First-principles data

| Formula | Space group | System | expt. | Method | Remark | Volume per atom [Å³ per atom] |
|---|---|---|---|---|---|---|
| SnAu2Ag2GeO4 | P-1, no. 2 | superlattice period 2 + 2 | - | DFT-PBEsol | - | 15.8 |
| InAlSe2 | Pmmm, no. 47 | superlattice period 3 + 3 | - | MS-B86bl | - | 24.3 |
| Ru3WTa4 | P4/mmm, no. 123 | - | - | HISS+SOC | - | 15.8 |
| B2 AlIr | - | - | - | DFT (r2SCAN) | - | 13.4 |
| Nb6GeSb | P-4m2, no. 115 | superlattice period 2 + 2 | - | PET-OMat-S (machine-learned potential) | - | 18.1 |
| HgCdSeS | R3m, no. 160 | superlattice period 1 + 1 | - | DFT-PBEsol | - | 21.3 |
| NaCl-type magnesium selenide | - | - | - | WC | - | 20.3 |
| AgGaS2 | P3m1 | - | AgGaS2 (I-42d): volume = 21.30 Å³/atom (diffraction) | DFT-PBEsol | - | 18.4 |
| VCa2O3 | P-3m1, no. 164 | - | - | DFT-PBEsol | not the ground state | 11.9 |
| KBrF | I4/mmm, no. 139 | - | - | PET-MAD-S 1.6+D3(BJ) (machine-learned potential) | - | 23.4 |
| Al2Te3 (aluminium telluride) | I41md, no. 109 | - | - | WC | - | 34.6 |
| Cd2SrBaSb4 | P4mm, no. 99 | superlattice period 1 + 1 | - | hybrid DFT (HSE06) | - | 31.1 |
| CuYMgAsP | P3m1, no. 156 | superlattice period 2 + 2 | - | DFT (r2SCAN) | - | 19.7 |
| Zr2TiHfS2Se6 | Pm, no. 6 | superlattice period 1 + 1 | - | r²SCAN+D3(BJ) | - | 23.9 |
| Pt2Rh | I4/mmm, no. 139 | - | - | DFT-PBEsol | - | 14.5 |
| Al2RuCu | P4/mmm, no. 123 | superlattice period 3 + 3 | - | DFT-PBEsol | - | 13.1 |
| RuLaGe | P4/nmm, no. 129 | - | - | r²SCAN+rVV10 | - | 21.8 |
| PbInTi4 | Amm2, no. 38 | superlattice period 1 + 1 | - | DFT-PBEsol | doubtful: it relaxed to a cell whose proportions differ from the given one's by over 8% | 18.2 |
| CV2 | P-3m1 | - | CV2 (Pbcn): volume = 10.99 Å³/atom (diffraction) | AM05 | - | 10.6 |
| GdIr3C | Pm-3m | - | - | DFT-PBEsol | - | 14.6 |
| InS | Pnnm | - | volume = 23.29 Å³/atom (diffraction) | PBEsol+D3 | doubtful: it relaxed to a cell whose proportions differ from the given one's by over 8% | 22.5 |
| Mn2La | Fd-3m, no. 227 | - | - | PET-OMat-S (machine-learned potential) | not the ground state | 17.6 |
| CuLaCaSe3 | P21/m, no. 11 | - | - | PET-OMat-S (machine-learned potential) | - | 26.3 |
| GaInSe3 | R3m, no. 160 | - | - | rev-vdW-DF2 | - | 26.0 |
| Na2Sr2ZnHgBi2 | P-4m2 | 3 + 3 superlattice | - | hybrid DFT (HSE06) | - | 30.6 |
| MnOF2 | P4/mmm, no. 123 | - | - | DFT-PBEsol | - | 12.8 |
| Bi2Zn2CaBaH2 | Pm, no. 6 | superlattice period 2 + 2 | - | DFT-PBEsol | - | 21.8 |
| In3Hf | I4/mmm, no. 139 | - | - | PET-OMat-S (machine-learned potential) | - | 22.9 |
| Ir3Ru3V2 | R-3m, no. 166 | superlattice period 1 + 1 | - | hybrid DFT (HSE06) | - | 13.4 |
| NiTa2ZrSi4 | Pm, no. 6 | - | - | SevenNet-0 (machine-learned potential) | - | 15.8 |
| AuCuRh2Ta2 | P4mm, no. 99 | superlattice period 1 + 1 | - | DFT-PBEsol | - | 15.2 |
| CoIrCr | P21/m, no. 11 | - | - | DFT-PBEsol | - | 11.7 |